At the PET-OMat-S+D3(BJ) (machine-learned potential) level, Te$_4$AsP$_3$I$_4$ (space group P3m1) shows a cell volume per atom of 30.0 Å³ per atom.
At the rVV10 level, HfWSe$_3$Te (space group P3m1) shows a bulk modulus K of 40 GPa.
According to LDA, half-Heusler CoZrAs (+1.2% biaxial strain parallel to (001)) has a cell volume per atom of 15.8 Å³ per atom.
According to PBEsol, IrAgS$_2$ (space group R3m) (remark: without LO-TO splitting) has a top zone-centre optical mode of 342 cm-1.
According to r²SCAN, strontium digallide (SrGa$_2$) (space group P6/mmm) has a calculated energy band gap of 0.00 eV.
At the LDA level, Ba$_2$N$_2$H (space group C2/c) (+2% biaxial strain parallel to (001)) shows a density of electronic states g(E) within roughly 0.2 eV on either side of the Fermi level of 0.424 states/eV per atom.
At the HSE06 level, AgCNS (space group Pnnm) (-0.75% biaxial strain parallel to (001)) (remark: without LO-TO splitting) shows a top zone-centre optical mode of 2253 cm-1. In experiments on unstrained AgCNS (C2/c), the highest zone-centre phonon is 2150 cm⁻¹ (powder, Raman).
According to EAM (force field), Cu$_4$Ni (space group I4/m) (-2.4% biaxial strain parallel to (001)) has a cell volume per atom of 11.6 Å³ per atom.
According to rVV10, Ti$_3$Se$_5$Te (space group P3m1) has a cell volume per atom of 23.4 Å³ per atom.
At the SevenNet-l3i5 (machine-learned potential) level, Al$_2$InBaGe (space group Imm2) shows a cell volume per atom of 25.1 Å³ per atom.
According to AM05, HfWTi2C4 (space group R3m) has a density of electronic states g(E) within roughly 0.2 eV on either side of the Fermi level of 0.264 states/eV per atom.
According to rVV10, TeOF$_2$ (space group P1) has a min. optical phonon freq. at Γ (imag. as negative) of 131.0 cm-1.